DFT results

r2SCAN meta-GGA run on rhombohedral lunar caustic (AgNO3) (space group R-3c, rhombohedral) (remark: without LO-TO splitting) finished: top optical phonon = 1326 cm⁻¹
HSE06 hybrid DFT run on NbCrN (space group P4/nmm), -2% uniaxial strain along [001] finished: calculated band gap = 0.00 eV
DFT (PBEsol) run on orthorhombic PbLu (space group Cmcm, orthorhombic) (remark: without LO-TO splitting) finished: top optical phonon = 128 cm⁻¹
HSE06 hybrid DFT run on monoclinic Bi2Ge2O7 (space group C2/m, monoclinic), constrained to the Bi2Si2O7 lattice finished: calculated band gap = 3.12 eV
HSE06 hybrid DFT run on antifluorite rubidium(I) oxide finished: lattice constant a = 6.785 Å, density = 3.976 g/cm³, mean distance to the nearest neighbour = 2.938 Å, mean distance from Rb to its 4 nearest neighbours = 2.938 Å [experiment: a = 6.74 Å (fluorite, X-ray diffraction), density 4 g/cm³ (cubic, 298 K)]
r2SCAN+D3(BJ) run on monoclinic Te4AsP3Se2 (space group Cm, monoclinic) finished: mean distance from As to its 6 nearest neighbours = 2.779 Å, mean distance from P to its 6 nearest neighbours = 2.764 Å
BLYP+D3(BJ) run on trigonal Bi2CaO6 (space group P-31m, trigonal), ε_biax = -1% in the (0001) plane finished: lowest optical phonon at the zone centre (negative if imaginary) = 47.18 cm⁻¹
DFT (PBEsol) run on triclinic BiLi2RbBr3Cl3 (space group P1, triclinic) finished: volume = 31.4 Å³ per atom
MACE-MPA-0 (machine-learned potential) run on ilmenite-type zinc metagermanate finished: energy of formation = -1.70 eV per atom
MACE-MPA-0 (machine-learned potential) run on orthorhombic Al2ZnNiIr2Ta3 (space group Amm2, orthorhombic) (remark: without LO-TO splitting) finished: top optical phonon = 298 cm⁻¹
r2SCAN meta-GGA run on monoclinic Ni2CrIn3O6 (space group C2/m, monoclinic) finished: net moment = 0.42 μB per atom
HSE06 hybrid DFT run on tetragonal AgAuSc (space group I4mm, tetragonal), +2% uniaxial strain parallel to [110] finished: volume = 18.8 Å³ per atom
DFT-LDA run on tetragonal CuAg3 (space group P4/mmm, tetragonal) (remark: doubtful: it includes the strain energy of another functional's geometry) finished: energy of formation = 0.09 eV per atom
rMS-RPBEl run on C49 titanium disilicide (space group Cmcm, orthorhombic), +3% uniaxial strain parallel to [001] finished: volume = 14.5 Å³ per atom [experiment: unstrained TiSi2 (Fddd): volume 14.14 Å³/atom (diffraction)]
HSE06 hybrid DFT run on orthorhombic V3SnC2Ge2 (space group Pmm2, orthorhombic) (remark: doubtful: the cell isn't fully relaxed) finished: calculated band gap = 0.00 eV
rigid-ion Morse (force field) run on rhombohedral nickel metasilicate (NiSiO3) (space group R-3, rhombohedral) finished: volume = 9.1 Å³ per atom